| compound | space group | system | theory | result | measured |
|---|---|---|---|---|---|
| BaMgPt₆O₈ | Pm3̄, cubic | - | GGA-PBE | density 11.92 g/cm^3; average nearest-neighbor distance 2.146 Å; lattice parameter a 5.881 Å; ⟨d⟩ from the Ba site to its 8 NNs 2.773 Å | - |
| IrCo₂Al | P4/mmm, tetragonal | - | GGA-PBE | density 11.40 g/cm^3; average nearest-neighbor distance 2.502 Å; lattice parameter a 2.771 Å; ⟨d⟩ from the Ir site to its 12 NNs 2.647 Å | - |
| NiAs-type niobium monosulfide | - | - | r²SCAN | density 6.523 g/cm^3; average nearest-neighbor distance 2.573 Å; lattice parameter a 3.205 Å; lattice parameter c 7.152 Å; minimum distance from Nb to any other atom 2.573 Å | a = 3.32, c = 6.46 Å (NiAs type, 298 K) |
| KB₁₂Si | P4/mmm, tetragonal | - | GGA-PBEsol | density 2.278 g/cm^3; average nearest-neighbor distance 1.855 Å; lattice parameter a 4.157 Å; lattice parameter c 8.307 Å; ⟨d⟩ from the K site to its 24 NNs 3.069 Å | - |
| ordered Si₀.₅Sn₀.₅ | Fm3̄m, cubic | biaxial ε_∥ = -0.75%, (001) plane | GGA-PBE | density 5.476 g/cm^3; average nearest-neighbor distance 2.805 Å; minimum first-shell distance around Si 2.805 Å; d_max from Si to its first coordination shell 2.828 Å; lattice strain Δd/d_0 of the (001) planes 0.047 % | - |
| C14 ZrMn2 | P63/mmc | - | GGA-PBEsol | density 8.079 g/cm^3; average nearest-neighbor distance 2.555 Å; lattice parameter a 4.857 Å; lattice parameter c 8.092 Å; ⟨d⟩ from the Zr site to its 16 NNs 2.897 Å | a = 5.039, c = 8.25 Å (C14, X-ray diffraction) |
| CSn₃ | Pm, monoclinic | - | GGA-PBEsol | density 6.249 g/cm^3; average nearest-neighbor distance 2.338 Å; lattice parameter a 7.885 Å; b-axis length 3.431 Å; lattice parameter c 10.97 Å; β (conventional cell) 98.56 degrees | - |
| BaSr₂Ta₃O₉ | Cmmm, orthorhombic | - | GGA-PBE | density 8.130 g/cm^3; average nearest-neighbor distance 2.203 Å; lattice parameter a 5.779 Å; b-axis length 17.31 Å; lattice parameter c 4.081 Å; ⟨d⟩ from the Ta site to its 6 NNs 2.041 Å | - |
| NbAg | Cmmm, orthorhombic | - | GGA-PBEsol | density 9.859 g/cm^3; average nearest-neighbor distance 2.701 Å; lattice parameter a 3.308 Å; b-axis length 4.272 Å; lattice parameter c 4.786 Å; ⟨d⟩ from the Nb site to its 14 NNs 2.992 Å | - |
| Hf5Si3 | P63/mcm | - | GGA-PBE | density 10.94 g/cm^3; average nearest-neighbor distance 2.718 Å; lattice parameter a 7.886 Å; lattice parameter c 5.503 Å; mean radius of the first coordination shell around the hafnium site 3.083 Å | density 10.83 g/cm³ (Mn5Si3 type), a = 7.888, c = 5.557 Å (D8_8 hexagonal) |
| MnFe₂Ir₄Ni₅ | Pmmm, orthorhombic | - | GGA-PBEsol | density 14.21 g/cm^3; average nearest-neighbor distance 2.533 Å; lattice parameter a 3.595 Å; b-axis length 3.680 Å; lattice parameter c 10.86 Å; ⟨d⟩ from the Ir site to its 12 NNs 2.576 Å | - |
| AgPd₂AuSb₂ | P3m1, trigonal | - | GGA-PBEsol | density 11.60 g/cm^3; average nearest-neighbor distance 2.820 Å; lattice parameter a 4.647 Å; lattice parameter c 5.827 Å; ⟨d⟩ from the Sb site to its 14 NNs 3.067 Å | - |
| ordered Ga₀.₅Al₀.₅Bi | P4̄m2, tetragonal | - | GGA-PBE | density 6.375 g/cm^3; average nearest-neighbor distance 2.791 Å; lattice parameter a 4.568 Å; lattice parameter c 6.424 Å; ⟨d⟩ from the Bi site to its 4 NNs 2.792 Å | - |
| L10 iron platinum | P4/mmm, tetragonal | - | GGA-PBEsol | density 15.55 g/cm^3; average nearest-neighbor distance 2.657 Å; lattice parameter a 2.683 Å; lattice parameter c 3.720 Å; minimum distance from Pt to any other atom 2.657 Å | a = 2.722, c = 3.7 Å (diffraction); FePt (tetraferroplatinum, P4/mmm): density 15.07 g/cm³ |
| PbHgSTe | P4/mmm | - | GGA-PBEsol | density 8.766 g/cm^3; average nearest-neighbor distance 2.914 Å; lattice parameter a 4.121 Å; lattice parameter c 6.330 Å; ⟨d⟩ from the Hg site to its 6 NNs 2.998 Å | - |
| CuGe₂HfO₅ | P3m1, trigonal | - | rVV10 | density 5.766 g/cm^3; average nearest-neighbor distance 2.035 Å; lattice parameter a 3.220 Å; lattice parameter c 14.98 Å; ⟨d⟩ from the Cu site to its 3 NNs 1.862 Å | - |
| BST50 (BaSrTi₂O₆) | Fm3̄m, cubic | biaxial ε_∥ = +1.5%, (001) plane | r²SCAN | density 5.470 g/cm^3; average nearest-neighbor distance 2.149 Å; minimum first-shell distance around Sr 2.806 Å; d_max from Sr to its first coordination shell 2.840 Å; lattice strain Δd/d_0 of the (001) planes -0.954 % | - |
| La₃ScN | Pm3̄m, cubic | - | GGA-PBEsol | density 5.997 g/cm^3; average nearest-neighbor distance 2.755 Å; lattice parameter a 5.088 Å; ⟨d⟩ from the Sc site to its 12 NNs 3.598 Å | - |
| BiSn | Fm3̄m, cubic | - | GGA-PBE | density 8.418 g/cm^3; average nearest-neighbor distance 3.185 Å; lattice parameter a 6.371 Å; ⟨d⟩ from the Sn site to its 3 NNs 3.185 Å | - |
| Zn₆SiGeO₂ | Imm2, orthorhombic | - | GGA-PBE | density 5.617 g/cm^3; average nearest-neighbor distance 2.233 Å; lattice parameter a 5.311 Å; b-axis length 9.819 Å; lattice parameter c 5.952 Å; ⟨d⟩ from the Zn site to its 2 NNs 2.264 Å | - |
| Pd4GeSi3 | R3 | - | GGA-PBEsol | density 8.409 g/cm^3; average nearest-neighbor distance 2.546 Å; lattice parameter a 6.791 Å; lattice parameter c 8.641 Å; ⟨d⟩ from the Pd site to its 13 NNs 2.792 Å | - |
| Sr₂SO | P4/mmm, tetragonal | - | r²SCAN | density 4.017 g/cm^3; average nearest-neighbor distance 2.846 Å; lattice parameter a 4.025 Å; lattice parameter c 5.697 Å; ⟨d⟩ from the Sr site to its 6 NNs 2.847 Å | - |
| ordered Cd₀.₂₅Zn₀.₇₅O | P1, triclinic | P1 configuration, 42% heteroatomic pairs | GGA-PBEsol | density 6.009 g/cm^3; average nearest-neighbor distance 1.996 Å; lattice parameter a 3.309 Å; b-axis length 5.767 Å; lattice parameter c 6.318 Å | - |
| MoSiC₂ | P4̄m2, tetragonal | - | GGA-PBEsol | density 5.288 g/cm^3; average nearest-neighbor distance 1.935 Å; lattice parameter a 3.120 Å; lattice parameter c 4.776 Å; ⟨d⟩ from the Mo site to its 4 NNs 2.028 Å | - |